r2SCAN gives B2 TaW (remark: metallic, and in good metals electrons carry most of the heat) an electronic thermal conductivity by Wiedemann Franz at 300 K of 110 W/(m K), a bulk over shear modulus of 3.58, a longitudinal sound speed of 4.43 km/s, a transverse sound speed of 2.00 km/s, a mean sound speed of 2.25 km/s, a Debye temperature of 262 K and a minimum lattice thermal conductivity of 0.71 W/(m K). r2SCAN predicts that YNi₁₂B₆ (space group R3̄m) (remark: metallic, and in good metals electrons carry most of the heat) has an electronic thermal conductivity by Wiedemann Franz at 300 K of 30 W/(m K), a bulk over shear modulus of 2.02, a longitudinal sound speed of 6.83 km/s, a transverse sound speed of 3.73 km/s, a mean sound speed of 4.16 km/s, a Debye temperature of 578 K and a minimum lattice thermal conductivity of 1.7 W/(m K). r2SCAN predicts that ZrPt₆Al (space group P4/mmm) (remark: metallic, and in good metals electrons carry most of the heat) has an electronic thermal conductivity by Wiedemann Franz at 300 K of 28 W/(m K), a bulk over shear modulus of 2.62, a longitudinal sound speed of 4.60 km/s, a transverse sound speed of 2.31 km/s, a mean sound speed of 2.59 km/s, a Debye temperature of 310 K and a minimum lattice thermal conductivity of 0.83 W/(m K). r2SCAN+rVV10 gives In₃Se₂ (space group R3̄m) (remark: metallic, and in good metals electrons carry most of the heat) an electronic thermal conductivity by Wiedemann Franz at 300 K (r2SCAN) of 17 W/(m K), a bulk over shear modulus of 1.98, a longitudinal sound speed of 3.31 km/s, a transverse sound speed of 1.82 km/s, a mean sound speed of 2.03 km/s, a Debye temperature of 203 K and a minimum lattice thermal conductivity of 0.44 W/(m K). r2SCAN gives HfTa₂B₆ (space group P6/mmm) (remark: metallic, and in good metals electrons carry most of the heat) an electronic thermal conductivity by Wiedemann Franz at 300 K (PBEsol) of 98 W/(m K), a bulk over shear modulus of 1.32, a longitudinal sound speed of 7.06 km/s, a transverse sound speed of 4.33 km/s, a mean sound speed of 4.78 km/s, a Debye temperature of 676 K and a minimum lattice thermal conductivity of 2.0 W/(m K). r2SCAN gives CaPt₅ (space group P6/mmm) (remark: metallic, and in good metals electrons carry most of the heat) an electronic thermal conductivity by Wiedemann Franz at 300 K of 42 W/(m K), a bulk over shear modulus of 2.37, a longitudinal sound speed of 4.33 km/s, a transverse sound speed of 2.25 km/s, a mean sound speed of 2.52 km/s, a Debye temperature of 285 K and a minimum lattice thermal conductivity of 0.71 W/(m K). r2SCAN predicts that Y3Zn2Ga (space group P4/mmm) (remark: metallic, and in good metals electrons carry most of the heat) has an electronic thermal conductivity by Wiedemann Franz at 300 K of 16 W/(m K), a bulk over shear modulus of 1.66, a longitudinal sound speed of 4.61 km/s, a transverse sound speed of 2.67 km/s, a mean sound speed of 2.96 km/s, a Debye temperature of 311 K and a minimum lattice thermal conductivity of 0.69 W/(m K). r2SCAN predicts that Ni₃Sn₄ (space group C2/m) (remark: metallic, and in good metals electrons carry most of the heat) has an electronic thermal conductivity by Wiedemann Franz at 300 K of 56 W/(m K), a bulk over shear modulus of 2.03, a longitudinal sound speed of 4.63 km/s, a transverse sound speed of 2.52 km/s, a mean sound speed of 2.81 km/s, a Debye temperature of 321 K and a minimum lattice thermal conductivity of 0.79 W/(m K). r2SCAN gives LaScNi₂Al₄ (space group Amm2) (remark: metallic, and in good metals electrons carry most of the heat) an electronic thermal conductivity by Wiedemann Franz at 300 K of 11 W/(m K), a bulk over shear modulus of 1.87, a longitudinal sound speed of 5.48 km/s, a transverse sound speed of 3.06 km/s, a mean sound speed of 3.41 km/s, a Debye temperature of 389 K and a minimum lattice thermal conductivity of 0.95 W/(m K). r2SCAN gives Nb2C (space group P-3m1) (remark: metallic, and in good metals electrons carry most of the heat) an electronic thermal conductivity by Wiedemann Franz at 300 K of 32 W/(m K), a bulk over shear modulus of 2.32, a longitudinal sound speed of 6.85 km/s, a transverse sound speed of 3.59 km/s, a mean sound speed of 4.01 km/s, a Debye temperature of 494 K and a minimum lattice thermal conductivity of 1.3 W/(m K). Experiment gives Nb2C (phase not stated) a Debye temperature of 411 K. r2SCAN gives Ta₅Sb₄ (space group I4/m) (remark: metallic, and in good metals electrons carry most of the heat) an electronic thermal conductivity by Wiedemann Franz at 300 K of 16 W/(m K), a bulk over shear modulus of 1.92, a longitudinal sound speed of 3.93 km/s, a transverse sound speed of 2.18 km/s, a mean sound speed of 2.43 km/s, a Debye temperature of 262 K and a minimum lattice thermal conductivity of 0.61 W/(m K). r2SCAN predicts that titanium aluminide (space group Pmma) (remark: metallic, and in good metals electrons carry most of the heat) has an electronic thermal conductivity by Wiedemann Franz at 300 K of 25 W/(m K), a bulk over shear modulus of 2.42, a longitudinal sound speed of 6.82 km/s, a transverse sound speed of 3.52 km/s, a mean sound speed of 3.94 km/s, a Debye temperature of 464 K and a minimum lattice thermal conductivity of 1.2 W/(m K). r2SCAN predicts that Zr₃NbC₄ (space group Cmmm) (remark: metallic, and in good metals electrons carry most of the heat) has an electronic thermal conductivity by Wiedemann Franz at 300 K of 37 W/(m K), a bulk over shear modulus of 1.32, a longitudinal sound speed of 8.58 km/s, a transverse sound speed of 5.27 km/s, a mean sound speed of 5.82 km/s, a Debye temperature of 745 K and a minimum lattice thermal conductivity of 2.0 W/(m K). r2SCAN predicts that ZrAuGa₂ (space group P4/mmm) (remark: metallic, and in good metals electrons carry most of the heat) has an electronic thermal conductivity by Wiedemann Franz at 300 K of 38 W/(m K), a bulk over shear modulus of 2.36, a longitudinal sound speed of 4.41 km/s, a transverse sound speed of 2.29 km/s, a mean sound speed of 2.56 km/s, a Debye temperature of 294 K and a minimum lattice thermal conductivity of 0.74 W/(m K). r2SCAN predicts that LiRh₂Si₂ (space group P4/mbm) (remark: metallic, and in good metals electrons carry most of the heat) has an electronic thermal conductivity by Wiedemann Franz at 300 K of 29 W/(m K), a bulk over shear modulus of 2.36, a longitudinal sound speed of 6.49 km/s, a transverse sound speed of 3.38 km/s, a mean sound speed of 3.78 km/s, a Debye temperature of 474 K and a minimum lattice thermal conductivity of 1.3 W/(m K). r2SCAN gives Nb₁₅Ru (space group Pm3̄m) (remark: metallic, and in good metals electrons carry most of the heat) an electronic thermal conductivity by Wiedemann Franz at 300 K of 34 W/(m K), a bulk over shear modulus of 5.41, a longitudinal sound speed of 5.10 km/s, a transverse sound speed of 1.96 km/s, a mean sound speed of 2.23 km/s, a Debye temperature of 255 K and a minimum lattice thermal conductivity of 0.74 W/(m K). r2SCAN predicts that Pd₅B₂ (space group C2/c) (remark: metallic, and in good metals electrons carry most of the heat) has an electronic thermal conductivity by Wiedemann Franz at 300 K of 38 W/(m K), a bulk over shear modulus of 3.61, a longitudinal sound speed of 5.07 km/s, a transverse sound speed of 2.28 km/s, a mean sound speed of 2.57 km/s, a Debye temperature of 330 K and a minimum lattice thermal conductivity of 1.0 W/(m K). r2SCAN predicts that Y₃RhIn₂Al₃ (space group P6̄2m) (remark: metallic, and in good metals electrons carry most of the heat) has an electronic thermal conductivity by Wiedemann Franz at 300 K of 29 W/(m K), a bulk over shear modulus of 1.46, a longitudinal sound speed of 5.28 km/s, a transverse sound speed of 3.16 km/s, a mean sound speed of 3.49 km/s, a Debye temperature of 372 K and a minimum lattice thermal conductivity of 0.83 W/(m K). r2SCAN gives TaSn₂ (space group Fddd) (remark: metallic, and in good metals electrons carry most of the heat) an electronic thermal conductivity by Wiedemann Franz at 300 K (PBEsol) of 14 W/(m K), a bulk over shear modulus of 2.11, a longitudinal sound speed of 4.19 km/s, a transverse sound speed of 2.26 km/s, a mean sound speed of 2.52 km/s, a Debye temperature of 267 K and a minimum lattice thermal conductivity of 0.61 W/(m K). r2SCAN gives RbIn₄ (space group I4/mmm) (remark: metallic, and in good metals electrons carry most of the heat) an electronic thermal conductivity by Wiedemann Franz at 300 K of 32 W/(m K), a bulk over shear modulus of 2.08, a longitudinal sound speed of 2.94 km/s, a transverse sound speed of 1.59 km/s, a mean sound speed of 1.78 km/s, a Debye temperature of 168 K and a minimum lattice thermal conductivity of 0.35 W/(m K). r2SCAN gives La₃Ir₂B₂N₃ (space group I4/mmm) (remark: metallic, and in good metals electrons carry most of the heat) an electronic thermal conductivity by Wiedemann Franz at 300 K of 19 W/(m K), a bulk over shear modulus of 2.33, a longitudinal sound speed of 5.39 km/s, a transverse sound speed of 2.82 km/s, a mean sound speed of 3.15 km/s, a Debye temperature of 379 K and a minimum lattice thermal conductivity of 1.0 W/(m K). r2SCAN predicts that LaScNi₂Ga₂ (space group P3̄m1) (remark: metallic, and in good metals electrons carry most of the heat) has an electronic thermal conductivity by Wiedemann Franz at 300 K of 9.6 W/(m K), a bulk over shear modulus of 5.21, a longitudinal sound speed of 4.20 km/s, a transverse sound speed of 1.64 km/s, a mean sound speed of 1.86 km/s, a Debye temperature of 210 K and a minimum lattice thermal conductivity of 0.60 W/(m K). r2SCAN predicts that La₂Ag₃Zn (space group Cm) (remark: metallic, and in good metals electrons carry most of the heat) has an electronic thermal conductivity by Wiedemann Franz at 300 K of 13 W/(m K), a bulk over shear modulus of 3.43, a longitudinal sound speed of 3.24 km/s, a transverse sound speed of 1.48 km/s, a mean sound speed of 1.67 km/s, a Debye temperature of 173 K and a minimum lattice thermal conductivity of 0.42 W/(m K). r2SCAN gives vanadium aluminum carbide MAX phase (remark: metallic, and in good metals electrons carry most of the heat) an electronic thermal conductivity by Wiedemann Franz at 300 K of 40 W/(m K), a bulk over shear modulus of 1.34, a longitudinal sound speed of 8.66 km/s, a transverse sound speed of 5.29 km/s, a mean sound speed of 5.84 km/s, a Debye temperature of 764 K and a minimum lattice thermal conductivity of 2.1 W/(m K). Experiment gives it a longitudinal speed of sound of 7.989 km/s (polycrystal, ultrasonic speeds of sound), a transverse speed of sound of 4.913 km/s (polycrystal, ultrasonic speeds of sound) and a Debye temperature of 681 K (211 MAX phase, calorimetric). r2SCAN gives VMoP₂ (space group P3̄m1) (remark: metallic, and in good metals electrons carry most of the heat) an electronic thermal conductivity by Wiedemann Franz at 300 K of 33 W/(m K), a bulk over shear modulus of 1.38, a longitudinal sound speed of 7.99 km/s, a transverse sound speed of 4.85 km/s, a mean sound speed of 5.36 km/s, a Debye temperature of 665 K and a minimum lattice thermal conductivity of 1.7 W/(m K). r2SCAN gives Al₈Si (space group I4/mmm) (remark: metallic, and in good metals electrons carry most of the heat) an electronic thermal conductivity by Wiedemann Franz at 300 K of 170 W/(m K), a bulk over shear modulus of 2.49, a longitudinal sound speed of 7.06 km/s, a transverse sound speed of 3.61 km/s, a mean sound speed of 4.05 km/s, a Debye temperature of 482 K and a minimum lattice thermal conductivity of 1.3 W/(m K). r2SCAN gives Y₂ScMgN (space group P4/mmm) (remark: metallic, and in good metals electrons carry most of the heat) an electronic thermal conductivity by Wiedemann Franz at 300 K (PBEsol) of 14 W/(m K), a bulk over shear modulus of 1.39, a longitudinal sound speed of 6.30 km/s, a transverse sound speed of 3.82 km/s, a mean sound speed of 4.22 km/s, a Debye temperature of 451 K and a minimum lattice thermal conductivity of 1.0 W/(m K). r2SCAN predicts that MgZrRhZn (space group F4̄3m) (remark: metallic, and in good metals electrons carry most of the heat) has an electronic thermal conductivity by Wiedemann Franz at 300 K of 21 W/(m K), a bulk over shear modulus of 2.76, a longitudinal sound speed of 5.11 km/s, a transverse sound speed of 2.53 km/s, a mean sound speed of 2.84 km/s, a Debye temperature of 330 K and a minimum lattice thermal conductivity of 0.86 W/(m K). r2SCAN gives L12 TaIr3 (space group Pm-3m) (remark: metallic, and in good metals electrons carry most of the heat) an electronic thermal conductivity by Wiedemann Franz at 300 K of 94 W/(m K), a bulk over shear modulus of 1.53, a longitudinal sound speed of 5.57 km/s, a transverse sound speed of 3.29 km/s, a mean sound speed of 3.65 km/s, a Debye temperature of 442 K and a minimum lattice thermal conductivity of 1.1 W/(m K). r2SCAN gives Ni₆In₂C (space group Fm3̄m) (remark: metallic, and in good metals electrons carry most of the heat) an electronic thermal conductivity by Wiedemann Franz at 300 K of 39 W/(m K), a bulk over shear modulus of 3.44, a longitudinal sound speed of 5.19 km/s, a transverse sound speed of 2.38 km/s, a mean sound speed of 2.68 km/s, a Debye temperature of 350 K and a minimum lattice thermal conductivity of 1.1 W/(m K). r2SCAN gives Y₄AgZn (space group P4/mmm) (remark: metallic, and in good metals electrons carry most of the heat) an electronic thermal conductivity by Wiedemann Franz at 300 K of 6.8 W/(m K), a bulk over shear modulus of 1.64, a longitudinal sound speed of 4.25 km/s, a transverse sound speed of 2.47 km/s, a mean sound speed of 2.74 km/s, a Debye temperature of 272 K and a minimum lattice thermal conductivity of 0.57 W/(m K). r2SCAN predicts that ScMgRhPt (space group F4̄3m) (remark: metallic, and in good metals electrons carry most of the heat) has an electronic thermal conductivity by Wiedemann Franz at 300 K of 87 W/(m K), a bulk over shear modulus of 4.48, a longitudinal sound speed of 4.41 km/s, a transverse sound speed of 1.83 km/s, a mean sound speed of 2.07 km/s, a Debye temperature of 245 K and a minimum lattice thermal conductivity of 0.71 W/(m K).